Simulation summary

DFT (LDA) gives RhO₂ (rhodium oxide) (I4₁/amd) a density of states within about 0.2 eV of the Fermi level of 0.735 states/eV per atom. DFT-PBEsol gives SrC2N2Se2 (C2/c) (on the lattice of SrC2N2S2) a hole mass (harmonic mean over directions) of 1.284 m_e. DFT-PBEsol predicts that an atomically thin sheet of Cu₂WS₄ (copper tungsten sulfide) has a computed smallest direct gap of 1.984 eV. DFT-PBEsol predicts that LaB₆ (lanthanum boride) (Pm-3m) has a volume of 10.1 Å³/atom. Experimentally, it has a volume of 10.26 Å³/atom (diffraction).